Ga₅Al₃N₈ (space group I-4m2, #119)
functional: PW91
remark: doubtful: it includes the strain energy of another functional's geometry
formation enthalpy: -0.85 eV per atom

cobalt (space group Fm-3m, #225)
functional: PBE
density of states within about 0.2 eV of the Fermi energy: 1.183 states/eV per atom
average Fermi velocity: 3.718 10⁵ m/s
degree of spin polarisation around EF: -73.49 %
highest spin moment of any atom: 1.714 μ_B
expt.: Co (cubic close-packed (fcc), nanocrystalline, Fm-3m): ordered moment = 1.8 μB (film, 21.6 nm, for Co, 300 K, SQUID magnetometry)